Calculated properties

* Li2Mg [No. 63], constrained to the Li2In lattice: PET-OMat-S (machine-learned potential) shear modulus (Hill average) 8.69 GPa, Young's modulus (Hill average) 23.50 GPa, Poisson's ratio (Hill average) 0.352, longitudinal speed of sound in a polycrystal 5.802 km/s, transverse speed of sound in a polycrystal 2.774 km/s, elastic Debye temperature 349.8 K
* wurtzite GaP [P63mc], at 1.5 GPa: rev-vdW-DF2 calculated smallest direct gap 1.296 eV; vs lab value: GaP (P63mc): band gap 2.19 eV (nanostructure, film, 10 K, photoluminescence excitation)
* zincblende cadmium telluride, -2.4% axial strain in the [111] direction: r²SCAN calculated band gap 1.1 eV; vs lab value: unstrained CdTe (F-43m): band gap 1.56 eV (0 K)
* GaAlAsSb [No. 160], ε_biax = -1% in the (0001) plane: HSE06@PBE calculated smallest direct gap 0.892 eV
* Mg3SSeTe [No. 156]: rev-vdW-DF2 (remark: doubtful: it includes the strain energy of another functional's geometry) formation energy -1.1 eV/atom
* WSeTe, 2D sheet: GGA-PBEsol calculated band gap 1.3 eV
* CoPdNiSi6 [No. 156]: MACE-MPA-0 (machine-learned potential) shear modulus (Hill average) 43.34 GPa, Young's modulus (Hill average) 119.7 GPa, elastic constant C11 220.4 GPa, elastic constant C12 131.4 GPa, elastic constant C13 142.7 GPa, elastic constant C33 241.8 GPa
* Mg2CdIn2SiO8 [No. 8], (001) in-plane biaxial strain of +1.6%, no out-of-plane cell relaxation: GGA-PBE energy relative to the unstrained cell 5.559 meV/atom, mean in-plane stress, positive in tension 4.683 GPa